{"compound": "SbTeI", "space_group": "C2/m", "system": "on the r2SCAN+rVV10 structure", "method": "r²SCAN0", "calculated least direct gap [eV]": 2.32}
{"compound": "GdRh2Si2", "space_group": "I4/mmm", "method": "BLYP", "lattice constant a [Å]": 4.147, "lattice constant c [Å]": 10.164, "expt.": "a = 4.042, c = 9.986 Å (ThCr2Si2-type tetragonal, powder X-ray diffraction)"}
{"compound": "cubic NiSe2", "method": "PBE+U", "longitudinal speed of sound [km/s]": 4.32, "transverse speed of sound [km/s]": 2.51, "Debye temperature [K]": 307, "expt.": "Debye temperature 297 K (calorimetric)"}
{"compound": "Pt3Ta", "space_group": "P21/m", "method": "r2SCAN meta-GGA", "lattice constant a [Å]": 4.893, "lattice constant b [Å]": 5.564, "lattice constant c [Å]": 9.324, "cell angle β [degrees]": 100.59}
{"compound": "filled skutterudite CaFe4Sb12", "method": "r²SCAN, corrected for spin-orbit coupling", "formation energy [eV per atom]": -0.08}
{"compound": "ReSi", "space_group": "P213", "method": "HSEsol", "lattice constant a [Å]": 4.731, "expt.": "a = 4.775 Å (powder)"}
{"compound": "rock-salt AgBr", "space_group": "Fm-3m", "method": "vdW-DF2", "isotropic shear modulus [GPa]": 8.71, "isotropic Young's modulus [GPa]": 24.1, "isotropic Poisson's ratio": 0.384, "elastic constant C11 [GPa]": 48.9, "elastic constant C12 [GPa]": 27.3, "elastic constant C13 [GPa]": 27.3, "expt.": "shear modulus 8.7 GPa (treated as isotropic solid), Young's modulus 24.7 GPa, Poisson's ratio 0.399, C11 56.1 GPa (NaCl type, single crystal, 300 K, adiabatic), C12 33 GPa (single crystal, 293 K, ultrasonic)"}
{"compound": "GaN", "method": "vdW-DF-cx", "lattice constant a [Å]": 3.193, "lattice constant c [Å]": 5.205, "expt.": "a = 3.19, c = 5.18 Å (2H)"}
{"compound": "β-CdO3Te", "system": "at the r²SCAN equilibrium geometry", "method": "G0W0 from HSE06", "calculated least direct gap [eV]": 4.82}
{"compound": "1:2 ordered perovskite Ba3MgO9Ta2", "system": "at the r²SCAN equilibrium geometry", "method": "G0W0 from HSE06", "calculated least direct gap [eV]": 6.01}
{"compound": "CeRh3", "space_group": "Pm-3m", "method": "B3LYP", "volume [Å³ per atom]": 17.0, "expt.": "volume 16.28 Å³/atom (diffraction)"}
{"compound": "C14 Fe2Sc", "method": "GGA-PBE", "lattice constant a [Å]": 4.910, "lattice constant c [Å]": 8.055, "expt.": "a = 4.974, c = 8.135 Å (300 K, powder XRD)"}
{"compound": "iseite (Mn2Mo3O8)", "method": "BLYP", "volume [Å³ per atom]": 12.0, "expt.": "volume 11.50 Å³/atom (diffraction)"}
{"compound": "BrInSb2Se4", "space_group": "C2/m", "method": "revPBE+D3", "formation energy [eV per atom]": -0.43}
{"compound": "ordered Ba0.5Sr0.5TiO3", "space_group": "Fm-3m", "system": "at the r²SCAN equilibrium geometry", "method": "DD-r²SCANH with spin-orbit coupling", "calculated least direct gap [eV]": 3.61, "expt.": "Ba0.5Sr0.5TiO3 (alloy, Pm-3m): smallest direct gap 3.96 eV (film, optical transmittance)"}
{"compound": "Sr2CaWO6", "space_group": "P21/c", "method": "MS2", "volume [Å³ per atom]": 13.8, "expt.": "volume 13.84 Å³/atom (293 K, diffraction)"}
{"compound": "chalcopyrite MgP2Si", "space_group": "I-42d", "method": "r²SCAN+rVV10", "cohesive energy [eV per atom]": 3.95}
{"compound": "arcanite (K2O4S)", "method": "vdW-DF2", "calculated band gap [eV]": 5.06}
{"compound": "NaCl-type SeYb", "method": "GGA-PBE", "lattice constant a [Å]": 5.856, "expt.": "a = 5.66 Å (diffraction)"}
{"compound": "Mg2Si", "space_group": "Fm-3m", "method": "r²SCAN+D3", "isotropic shear modulus [GPa]": 53.1, "isotropic Young's modulus [GPa]": 123, "isotropic Poisson's ratio": 0.160, "elastic constant C11 [GPa]": 132, "elastic constant C12 [GPa]": 24.7, "elastic constant C13 [GPa]": 24.7, "expt.": "shear modulus 47.6 GPa (Voigt average from measured stiffnesses), Young's modulus 120 GPa (antifluorite), Poisson's ratio 0.18, C11 121 GPa (300 K), C12 22 GPa (single crystal, 298 K, adiabatic)"}
{"compound": "MgO6Ta2", "space_group": "P42/mnm", "method": "PBE0", "electronic permittivity": 4.33}
{"compound": "chalcopyrite CdP2Sn", "system": "structure relaxed with r2SCAN+D4", "method": "r2SCAN meta-GGA", "electronic permittivity": 10.6, "expt.": "electronic permittivity 10 (chalcopyrite, 300 K, unpolarized, infrared)"}
{"compound": "hexagonal B2Ti", "method": "MS2", "bulk modulus [GPa]": 265, "expt.": "bulk modulus 252 GPa (hexagonal, from single-crystal elastic constants)"}
{"compound": "HgIn2S4 thiospinel", "system": "at the r²SCAN equilibrium geometry", "method": "B3LYP", "calculated band gap [eV]": 1.61, "expt.": "band gap 1.67 eV (10 K, optical transmission)"}
{"compound": "KP3Si2", "space_group": "C2/c", "method": "HSE06+D3", "calculated band gap [eV]": 1.64}
{"compound": "MnP-type IrSi", "space_group": "Pnma", "method": "LAK", "volume [Å³ per atom]": 14.3, "expt.": "volume 13.99 Å³/atom (diffraction)"}
{"compound": "zinc-blende AlAs", "space_group": "F-43m", "method": "PBE0", "volume [Å³ per atom]": 22.9, "expt.": "volume 22.67 Å³/atom (diffraction)"}
{"compound": "B2 CoHf", "method": "LAK", "lattice constant a [Å]": 3.227, "expt.": "a = 3.164 Å (diffraction)"}
{"compound": "orthorhombic AlGdO3", "method": "vdW-DF-cx", "bulk modulus [GPa]": 196, "expt.": "bulk modulus 191 GPa (orthorhombic perovskite, single crystal, single-crystal XRD)"}
{"compound": "I4Te", "space_group": "I41/amd", "method": "revTPSS", "remark": "it relaxed far from the starting structure", "volume [Å³ per atom]": 64.7}
{"compound": "OZn", "method": "r²SCAN0", "static dielectric constant": 7.8, "expt.": "static permittivity 8.2 (infrared value, clamped)"}
{"compound": "La2O7Zr2", "space_group": "Fd-3m", "method": "B3LYP", "calculated least direct gap [eV]": 6.01}